According to RPBE, cubic BaCaHfTiO6 (F-43m) has a conduction-band effective mass of 0.70 m_0.
At the vdW-DF-cx level, cubic perovskite SrNbO3 (Pm-3m) shows a volume of 13 Å³/atom. In the lab, SrNbO3 (Pnma) shows a volume of 13.07 Å³/atom (diffraction).
At the CHGNet 0.3.0+D3(BJ) (machine-learned potential) level, trigonal CdZnS2 (P3m1) (on the lattice of CdZnSe2) (remark: without LO-TO splitting) shows a top zone-centre optical mode of 229 cm⁻¹.
According to rev-vdW-DF2, an ultrathin sheet of CdPbO2 (+2% biaxial strain in its plane) has a hole conductivity effective mass (directional harmonic mean) of 0.591 m_0, a total energy per atom referenced to zero strain of 5.401 meV atom⁻¹ and an average in-plane stress σ2D (+ tensile, − compressive) of 1.107 N/m.
At the r²SCANh level, Ga3As2Sb (P3m1) shows a theoretical lowest direct band-gap energy E_dir of 0.464 eV.
At the vdW-DF-C09 level, BiSe (P21/c) shows a formation enthalpy of -0.2 eV atom⁻¹. Experimentally, BiSe (P-3m1) has a formation enthalpy of -48.1 kJ/mol, or -0.249 eV/atom (298.15 K, direct synthesis calorimetry).
According to PBE, trigonal HfTiSSe3 (P3m1) (remark: doubtful: it includes the strain energy of another functional's geometry) has a formation enthalpy of -1.3 eV atom⁻¹.
According to PBE, a sheet of CrAsS4 (remark: not the ground state) has a maximum atom-resolved spin moment of 3.135 μB.
At the PBE level, VAg3 (Pm-3m) (-1% uniaxial strain along [111]) shows a volume of 18 Å³/atom.
According to r2SCAN, orthorhombic KLaTi2O6 (Pmm2) (+2.4% uniaxial strain along [001]) has a theoretical lowest direct band-gap energy E_dir of 2.956 eV.
At the PBE level, cubic SrLaZnTaO6 (F-43m) shows a volume of 13 Å³/atom.
At the PBE level, tetragonal copper(II) oxide (P4_2/mmc) (+2% uniaxial strain along [110]) shows a theoretical Eg of 0.0 eV.
According to SevenNet-0 (machine-learned potential), rhombohedral SnSSe (R3m) (-0.8% uniaxial strain along [1-100]) has a total energy per atom referenced to zero strain of 0.198 meV atom⁻¹ and a uniaxial stress σ (positive in tension) of -0.306 GPa.
According to revPBE, cubic BaSrZrSnO6 (F-43m) (-1.5% uniaxial strain along [001]) has a theoretical lowest direct band-gap energy E_dir of 4.477 eV.
According to PBE, cubic tin(IV) sulfide (Fd-3m) has a theoretical Eg of 1.1 eV. Experimentally, SnS2 (P-3m1) has a band gap of 2.2 eV (n-type).
According to LDA, trigonal Ti3Ta3Al2C4 (P-3m1) has a volume of 12 Å³/atom.